Simulation summary

1. Sc2V2O7 (scandium vanadium oxide) [No. 227]: r2SCAN+U mean atomic volume 10 A^3/atom
2. EuTcH8 (europium technetium hydride) [No. 107]: DFT-HSE06 mean atomic volume 10 A^3/atom
3. KAgSe [P4/nmm]: DFT-PBE mean atomic volume 27 A^3/atom; vs lab value: volume 25.84 Å³/atom (diffraction)
4. V2OF5 [No. 46]: r2SCAN+U mean atomic volume 17 A^3/atom
5. KBeAlF6 (potassium beryllium aluminum fluoride) [No. 5]: r2SCAN+rVV10 mean atomic volume 13 A^3/atom
6. Np3Te4 (neptunium telluride) [No. 220]: r2SCAN+rVV10 mean atomic volume 30 A^3/atom; vs lab value: volume 29.71 Å³/atom (diffraction)
7. intermetallic La2CoAl6 [No. 225]: DFT-PBE mean atomic volume 20 A^3/atom
8. intermetallic Re4Os5Pd [No. 8], without spin polarization: DFT-r2SCAN mean atomic volume 14 A^3/atom